Calculated properties

trigonal HgAlSI in P3m1; LDA; volume per atom: 26.9 A^3/atom
trigonal B2NP in P3m1, (10-10) plane strained biaxially by +3%; HSEsol; volume per atom: 9.0 A^3/atom
Se in Cmme; r2SCAN+D3(BJ)-ATM; volume per atom: 30.0 A^3/atom [observed: Se (P21/c): volume 28.47 Å³/atom (173 K, diffraction)]
CdAl4As4Se in R3m; GGA-PBEsol; volume per atom: 23.7 A^3/atom
monoclinic Y3ScHf4Ag4 in Cm; GGA-PBEsol; volume per atom: 21.8 A^3/atom
tetragonal CrCu2ScN in P4/mmm; PET-OMat-S (machine-learned potential); volume per atom: 12.7 A^3/atom
monoclinic Ag3Cd2BiO6 in C2/m; GGA-PBEsol; volume per atom: 15.5 A^3/atom
trigonal Pb4SiGe3 in P3m1, (10-10) plane strained biaxially by -2.25%; r²SCAN; volume per atom: 30.4 A^3/atom
cubic Zr2C in Fd-3m; r2SCAN+SOC; volume per atom: 17.5 A^3/atom
tetragonal Cr2CoAl3 in P4/mmm; MACE-MPA-0 (machine-learned potential) (remark: not the ground state); volume per atom: 13.1 A^3/atom
Mg2HgZnTe4 in Pmm2; PET-OMat-S (machine-learned potential); volume per atom: 33.8 A^3/atom
monoclinic K3MgZnBiO6 in C2; r²SCAN; volume per atom: 13.6 A^3/atom
NaKSeS in P3m1; MACE-MPA-0 (machine-learned potential); volume per atom: 30.3 A^3/atom
tetragonal LiSr2AgO4 in P4/mmm; SG4; volume per atom: 13.7 A^3/atom
Ga2SbSe in C2/m; GGA-PBEsol; volume per atom: 21.6 A^3/atom
orthorhombic GeO2 in Pbca; rigid-ion Morse (force field); volume per atom: 9.7 A^3/atom [observed: GeO2 (P42/mnm): volume 9.20 Å³/atom (diffraction)]
monoclinic Sc2WC2 in C2/c; GGA-PBEsol; volume per atom: 13.7 A^3/atom
tetragonal Cd3Hg2Se5 in I-4m2; r2SCAN+SOC; volume per atom: 29.0 A^3/atom
cubic LiScC in F-43m, -1% [111] uniaxial strain; r²SCAN; volume per atom: 12.5 A^3/atom
ScGaAlN3 in P3m1; OFR2; volume per atom: 9.7 A^3/atom
ScLiO2 in P63/mmc; optB88-vdW; volume per atom: 12.7 A^3/atom
hexagonal LaNiBi in P63/mmc; HSE; volume per atom: 24.7 A^3/atom
tetragonal CaAg2S2 in I4/mmm; WC; volume per atom: 19.6 A^3/atom
monoclinic Au2HgSiS3Te in Cm, (001) plane strained biaxially by +0.75%; GGA-PBEsol; volume per atom: 23.7 A^3/atom
orthorhombic Tl2ICl in Amm2, (001) plane strained biaxially by +0.5%; rVV10; volume per atom: 36.1 A^3/atom
Cs2CaMnBr6 in P-3m1; r²SCAN; volume per atom: 35.7 A^3/atom
cubic Gd3GaC in Pm-3m; r²SCAN; volume per atom: 23.6 A^3/atom
cubic TaRhCoCu in F-43m; AM05; volume per atom: 13.0 A^3/atom
monoclinic C2SiGe3 in Cm; PET-OMAD-S (machine-learned potential); volume per atom: 14.5 A^3/atom
Mo4Ag in I4/m; PET-OMat-S (machine-learned potential); volume per atom: 16.2 A^3/atom
monoclinic LiMnO2 in C2/m; HSE (remark: not the ground state); volume per atom: 9.2 A^3/atom [observed: LiMnO2 (Pmmn): volume 9.17 Å³/atom (diffraction)]
cubic BaSrHfNbO6 in F-43m; GGA-PBEsol; volume per atom: 13.7 A^3/atom